Task: estimate the the RPA on the bulk modulus (on r2SCAN's orbitals) result for GaAlTe3 in Cc.
Answer: B_RPA 31 GPa

Q: What does the RPA on the bulk modulus (on r2SCAN's orbitals) give for orthorhombic CoB in Pnma?
A: The B_RPA is 314 GPa.

Q: What does the RPA on the bulk modulus (on r2SCAN's orbitals) give for Hf2SnC MAX phase in P6_3/mmc?
A: The B_RPA is 153 GPa.
In the lab, Hf2SnC (P63/mmc) shows a bulk modulus of 169 GPa (211 MAX phase, hexagonal, powder, 300 K, high-pressure energy-dispersive XRD in DAC).

Task: estimate the the RPA on the bulk modulus (on r2SCAN's orbitals) result for hexagonal Ti2GaN in P6_3/mmc.
Answer: B_RPA 169 GPa
In experiments on it, the bulk modulus is 189 GPa (anvil cell compression).